First-principles data

HSE06 predicts that HgCl·H2O [C2] has a theoretical direct band gap of 4.10 eV.
r2SCAN, of the electrons alone, at long wavelengths gives Y2Ti3MoO12 [P21] a refractive index (RI) of 2.378 and a n_max − n_min of 0.203.
r2SCAN+rVV10, from the optical spectrum gives LuTe [P63/mmc] a ħω_p (Drude) of 2.73 eV.
r2SCAN predicts that BaN2Th [P63/mmc] has an incompressibility of 114 GPa.
r2SCAN+rVV10 gives BCoLaN [P4/nmm] a density ρ of 7.30 g cm⁻³, a cohesion energy of 6.09 eV atom⁻¹ and a N(E_F) of 0.192 per eV per atom.
r2SCAN+rVV10 predicts that FO2V [P21/m] has an E_form of -2.7 eV atom⁻¹.
r2SCAN, of the electrons alone, at long wavelengths gives As2BeO6 [C2] a refractive index (RI) of 1.732 and a n_max − n_min of 0.048.
r2SCAN gives LiO2Sc [I41/amd] a density ρ of 3.42 g cm⁻³ and an energy relative to competing phases of -79 meV atom⁻¹.
r2SCAN predicts that NaPZn [P63/mmc] has a high-frequency dielectric constant ε_∞ of 7.89, a lowest optical phonon frequency of 65 cm⁻¹, a highest Γ-point phonon frequency including LO–TO splitting of 391 cm⁻¹ and a ν(Na) for oscillation in unison with its own images of 147 cm⁻¹.
r2SCAN gives Li4PdH2F2 [I4/mmm] a V/N of 9 Å^3/atom.
r2SCAN predicts that SrAgAu4 [F-43m] has a density ρ of 13.21 g cm⁻³, an energy relative to competing phases of 21 meV atom⁻¹, a cohesion energy of 3.50 eV atom⁻¹ and a N(E_F) of 0.32 per eV per atom.
HSE06+D3 gives Cs2Te [Pnma] a theoretical bandgap of 2.8 eV.
a fit to the RPA's screening (on r2SCAN's bands) gives Br2SeZn2 [P-4m2] an inverse screening length μ of 1.21 Å⁻¹.
r2SCAN gives HO3RbSe [P-1] a density ρ of 3.75 g cm⁻³, an energy relative to competing phases of -19 meV atom⁻¹ and a cohesion energy of 3.64 eV atom⁻¹.
rev-vdW-DF2 predicts that NaNbO2 [P63/mmc] has a V/N of 11 Å^3/atom. When it is measured, the volume is 11.01 Å³/atom (diffraction).
r2SCAN gives B5MoRu2 [P-6m2] a density ρ of 7.78 g cm⁻³, an energy relative to competing phases of 62 meV atom⁻¹, a cohesion energy of 6.48 eV atom⁻¹ and a N(E_F) of 0.30 per eV per atom.
r2SCAN+rVV10 gives CaIr2B2 [Fddd] a density ρ of 10.19 g cm⁻³, an energy relative to competing phases of -90 meV atom⁻¹, a cohesion energy of 6.75 eV atom⁻¹ and a N(E_F) of 0.14 per eV per atom.
r2SCAN predicts that CaMn2N2 [P-3m1] has a largest local moment of 3.45 μB and a μ_0M of 0.00 T.
HSE06 predicts that Ba2O7SrZr2 [I4/mmm] has a theoretical bandgap of 4.8 eV.
r2SCAN+rVV10 predicts that CuS5TaZr [P21/m] has a V/N of 21 Å^3/atom.
HSE06+D3 gives GaInTe2 [R3m] a V/N of 31 Å^3/atom.
HSE06 gives M-Nb2O5 a theoretical bandgap of 2.9 eV. As measured, Nb2O5 (phase not stated) has a band gap of 3.4 eV (n-type).
PBEsol, quasi-harmonic to first order gives Ba7Sr [Cmmm] a direction-averaged linear CTE at room temperature from PBEsol of 19.4 ppm/K, a Grüneisen γ (PBEsol, 300 K) of 0.74 and a PBEsol thermal pressure coefficient at room temperature of 0.55 MPa/K.
r2SCAN with independent particles and HSE06's gap, at 589 nm gives HfN2Zn [P3m1] (gap: HSE06, wavelength: 589, thickness: 500) a refractive index n at 589 nm (below the direct band gap) of 2.73 and a birefringence Δn at 589 nm for a photon energy below the direct gap of 0.187.